Simulation summary

compound	symmetry	case	experimental value	functional	remark	result
WPI	-	free-standing 2D crystal, ε_biax = -1.5% in plane	-	PBE	without LO-TO splitting	highest phonon wavenumber at q = 0 (without LO–TO splitting) 303 cm-1
β-FeB	Pnma	(010)-layered antiferromagnetic order	FeB (FeB type, Pnma): saturation moment per atom = 0.56 μB (bulk magnetic measurements)	revPBE	-	net spin moment 0.0 μ_B/atom
Fe7Ge4	P-6m2	-	-	PBE	-	volume 13 Å³/atom
ordered Mg₀.₂₅Zn₀.₇₅O	Pm	at a pressure of 4 GPa	-	rigid-ion Morse (force field)	-	volume 11 Å³/atom
InGa₃N₃Sb	P3m1	-2.4% (0001) biaxial strain	-	LDA	-	volume 15 Å³/atom
ordered WS₀.₅Se₁.₅	Pmn2₁	-	-	PET-OMat-S+D3(BJ) (machine-learned potential)	-	volume 19 Å³/atom
CuSbS2	Pnma	-0.5% uniaxial strain along [001]	unstrained CuSbS2 (Pnma): volume = 20.69 Å³/atom (diffraction)	PBEsol	-	volume 20 Å³/atom
ordered MoSe₁.₅Te₀.₅	P3m1	-	-	optB88-vdW	doubtful: it includes the strain energy of another functional's geometry	formation energy from the elements -0.5 eV/atom
Mo2Ni3P	P63/mmc	-0.75% biaxial strain in the (10-10) plane	-	WC	-	density of states within about 0.4 eV of the Fermi energy 0.834 states/eV per atom
Mg₄As₂BrCl	P2/m	-	-	PBE	without LO-TO splitting	highest phonon wavenumber at q = 0 (without LO–TO splitting) 332 cm-1
TaNbO5	Pm	+2% uniaxial strain along [001], other dimensions held	-	HSE06@PBE	-	calculated energy gap 3.7 eV
AuHgPb₈	C222	+3% (010) biaxial strain	-	LAK	-	electronic density of states at the Fermi level N(EF) 0.465 states/eV per atom